DFT results

orthorhombic CdMnTe2 [No. 25] | HSE06 (remark: not the ground state) | net spin moment 1.25 Bohr magnetons per atom
tetragonal MgCoGa [No. 107] | rMGGAC | net spin moment 0.33 Bohr magnetons per atom
tetragonal Fe3Ni4Ge [No. 123], at 8 gigapascals | HSE06 (remark: doubtful: the cell isn't fully relaxed) | net spin moment 1.57 Bohr magnetons per atom
tetragonal Fe4RuIrAl6 [No. 139] | HSE06 | net spin moment 0.83 Bohr magnetons per atom
hexagonal TaTiCN [No. 187] | HSE06 | net spin moment 0.20 Bohr magnetons per atom
orthorhombic Cu3Co [No. 47] | PBEsol+SOC | net spin moment 0.37 Bohr magnetons per atom
tetragonal TaVMn4Ga2 [No. 139] | r²SCAN+rVV10 (remark: doubtful) | net spin moment 1.02 Bohr magnetons per atom
cubic VPt3 [No. 221], +2% uniaxial strain parallel to [111] | PBEsol (remark: doubtful) | net spin moment 0.31 Bohr magnetons per atom [expt.: unstrained VPt3 (Pm-3m): saturation moment per atom = 0.025 μB (4.2 K, high-field magnetization to 150 kOe)]